Computed values

TiMnNaO4 (space group No. 62)
functional: r2SCAN
max. atomic spin moment ms: 3.690 Bohr magnetons

MnBaSb2 (space group No. 139)
functional: PBE
max. atomic spin moment ms: 4.393 Bohr magnetons
observed: ordered moment 3.95 μB (for Mn, at 4 K, by neutron diffraction, on a single crystal)